First-principles data

PBEsol gives HfV2N2 [Immm] (on the lattice of HfTi2N2) a Debye temperature (elastic) of 482.8 K.
Experimentally, unstrained P (Cmce) has a volume of 19.03 Å³/atom (293 K, diffraction). r²SCAN+D3(BJ) predicts that P [R-3m] (+2.4% uniaxial strain along [0001]) has a cell volume per atom of 26.1 Å3/atom.
PBEsol predicts that CuAgSb2Se4 [Pmn21] has a mh* (harmonic average over directions) of 1.045 m_e.
optB88-vdW gives TaTcIrIn [P42/mmc] a density of states within about 0.2 eV of the Fermi energy of 0.164 states/eV per atom.